Computed values

1. tetragonal Li2(OH)Cl (dilithium hydroxide chloride) [No. 99]: r2SCAN+rVV10 volume 11 Å³ per atom
2. MnVSe2 [P-3m1]: DFT (r2SCAN) site magnetic moment (max.) 4.34 μ_B, magnetisation μ_0M 0.00 T, energy by which FM order is favored over the best competing order -154 meV per magnetic atom
3. orthorhombic LiNiO2 (lithium nickel dioxide) [No. 59]: r2SCAN+U formation energy from the elements -1.5 eV atom⁻¹; vs measured: LiNiO2 (R-3m): formation enthalpy = -593.2 kJ/mol (powder, 298 K, high-temperature oxide melt drop solution calorimetry)
4. trigonal KY5Ag4O10 [No. 164]: hybrid DFT (HSE06) calculated minimum direct energy gap 4.43 eV
5. tetragonal LiGeBO4 [No. 82]: r2SCAN+U volume 10 Å³ per atom; vs measured: volume = 9.99 Å³/atom (diffraction)
6. tetragonal Sr4Hf3O10 [No. 139]: DD-r2SCANH with spin-orbit coupling excess of the smallest direct bandgap over the fundamental bandgap at the DD-r2SCANH level 0.16 eV
7. rhombohedral RbK(BF4)2 [No. 166]: DFT (r2SCAN) formation energy from the elements -3.2 eV atom⁻¹
8. orthorhombic RbTaS3 [No. 36]: hybrid DFT (HSE06) calculated band-gap energy 1.9 eV